Crystal & Symmetry & Case & experiment & Method & Remark & Result \\
\hline
Ir5Au & P4/mmm & - & - & LDA & - & electronic DOS in a window of about ±0.2 eV centered on the Fermi energy 0.901 states/eV per atom \\
D019 Ti3In & P63/mmc & - & - & mBEEF & - & electronic DOS in a window of about ±0.2 eV centered on the Fermi energy 0.906 states/eV per atom \\
BaCuBiTe3 & P21/m & - & - & SCAN0 & - & calculated bandgap energy 1.98 eV \\
Ta2NiAl3 & P63/mmc & - & - & EAM (force field) & doubtful: it relaxed to a cell whose proportions differ from the given one's by over 8% & elastic stiffness coefficient c44 29.17 GPa; νH 0.374; longitudinal wave velocity of the polycrystalline aggregate 4.403 km s⁻¹; transverse sound velocity vt of the polycrystalline aggregate 1.974 km s⁻¹; Debye temperature from elastic constants 263.3 K \\
C7Si4Ti3 & R3m, rhombohedral & (10-10)-plane biaxial strain: +1% & - & PET-OMat-S (machine-learned potential) & - & cell volume per atom 11.9 Å³/atom \\
ordered Cd0.25Hg0.375Zn0.375S & P3m1, trigonal & - & - & r2SCAN & - & electron effective mass 0.12 m₀ \\
AsN2SbTi4 & P-6m2, hexagonal & - & - & PBEsol+DMFT & - & largest local d moment surviving at long times in the paramagnet 0.141 μ_B; largest instantaneous d-shell magnetic moment 1.576 μ_B; quasi-particle mass in units of the bare band mass 1.173 \\
C2V2W & R-3m, rhombohedral & - & - & SevenNet-l3i5 (machine-learned potential) & - & E_f -0.14 eV atom⁻¹ \\
AlF6Y & Fm-3m, cubic & (001)-plane biaxial strain: -3% & - & r2SCAN & - & lowest Γ-point phonon frequency excluding acoustic modes (imaginary reported as negative) -118.9 1/cm; ε∞ (isotropic average) 1.904; directionally averaged long-wavelength refractive index 1.380; ne − no 0.003 \\
Al2CaMgPt2 & P-3m1, trigonal & - & - & PBEsol & - & lowest Γ-point phonon frequency excluding acoustic modes (imaginary reported as negative) 70.91 1/cm; phonon-limited in-plane resistivity ρab at room temperature 11.02 micro-ohm cm; 300 K lattice-scattering resistivity along c 36.08 micro-ohm cm; λe-ph 0.473; 300 K electron mean free path 8.683 nm \\
C2HfSi & Pmn21, orthorhombic & - & - & PBEsol & - & cell volume per atom 11.2 Å³/atom \\
Sn2TeSe6 & C2/m & - & - & LDA & - & G_Hill 18.72 GPa; Young's modulus (Voigt–Reuss–Hill average) 47.54 GPa; νH 0.270 \\
CaLa2Zn & P4/mmm, tetragonal & (100)-plane biaxial strain: -1.6% & - & PBEsol & - & cell volume per atom 30.9 Å³/atom \\
Ti3Si & Pm-3n & - & - & PET-OMat-S (machine-learned potential) & - & cell volume per atom 15.5 Å³/atom \\
BiK2Na & P63/mmc, hexagonal & under biaxial strain of -3% in the (0001) plane, other dimensions fixed & - & r2SCAN+D3(BJ)-ATM & - & elastic strain energy 9.640 meV/atom; average in-plane normal stress (+ tensile, − compressive) -1.441 GPa \\
PtSSi & Pca21, orthorhombic & at a pressure of 10 GPa & - & r2SCAN0 & - & calculated bandgap energy 2.92 eV \\
Cl2LiTl & Cmcm, orthorhombic & - & - & HSE06 & - & calculated bandgap energy 4.22 eV \\
GeO2 & Pa-3 & - & GeO2 (P42/mnm): volume 9.20 Å³/atom (diffraction) & HSE06 & - & cell volume per atom 8.5 Å³/atom \\
LaPtZn2 & R3m, rhombohedral & - & - & MACE-MPA-0 (machine-learned potential) & - & lowest Γ-point phonon frequency excluding acoustic modes (imaginary reported as negative) 56.05 1/cm \\
Pd2PtSc & P4/mmm, tetragonal & at a pressure of 5 GPa & - & PET-OMat-S (machine-learned potential) & without LO-TO splitting & highest-frequency Γ mode without LO–TO splitting 221 1/cm \\
Fe5HfS6 & P-31m, trigonal & - & - & rSCAN & not the ground state; doubtful: the run may have ended in a false, metastable or unconverged electronic or spin state & electronic DOS in a window of about ±0.4 eV centered on the Fermi energy 1.074 states/eV per atom; degree of spin polarisation around EF -36.72 %; largest local magnetic moment (spin contribution) 2.974 μ_B \\
CuBC4N4 & P-43m & -4.5% uniaxial strain along [001] & - & r2SCAN+D4 & - & cell volume per atom 15.4 Å³/atom \\
AlB3NSb3 & R3m, rhombohedral & - & - & PET-OMAD-S (machine-learned potential) & - & cell volume per atom 16.6 Å³/atom \\
Cr3Ta4 & P6/mmm, hexagonal & +1.2% strain applied along the [0001] axis & - & HSE06 & - & calculated bandgap energy 0.00 eV \\
AlCu2 & Cmc21, orthorhombic & - & - & r2SCAN-L & - & cell volume per atom 13.0 Å³/atom \\
HgTa5 & P4/mmm, tetragonal & - & - & rev-vdW-DF2 & - & cell volume per atom 18.6 Å³/atom \\
PdNiGe & P4/nmm & +1% uniaxial strain along [001], other dimensions held & - & HSE06 & - & electronic DOS in a window of about ±0.2 eV centered on the Fermi energy 0.134 states/eV per atom; elastic strain energy 1.249 meV/atom; σ (uniaxial, tension positive) 2.957 GPa \\
Br2Sr2Te & R-3m, rhombohedral & +2.25% strain applied along the [0001] axis & - & HSE06+D3 & - & lowest Γ-point phonon frequency excluding acoustic modes (imaginary reported as negative) 51.91 1/cm \\
AgCdKSSe & P-1, triclinic & - & - & r2SCAN & - & unit-cell edge length a 5.648 Å; lattice parameter b 6.996 Å; c 7.264 Å; density ρ 4.433 g/cc; mean distance to the closest neighbouring atom 2.609 Å \\
ordered Ta1.5Nb0.5Rh2In & Amm2, orthorhombic & (010)-plane biaxial strain: +0.8% & - & HSE06 & - & cell volume per atom 17.0 Å³/atom \\
Au4BMg2Sc2 & I4/mmm, tetragonal & - & - & r2SCAN+SOC & - & cell volume per atom 17.6 Å³/atom \\
rocksalt zinc oxide & Fm-3m, cubic & - & ZnO (adamantine, P63mc): band gap 3.3 eV (300 K) & r2SCAN & - & calculated minimum vertical band gap 2.915 eV \\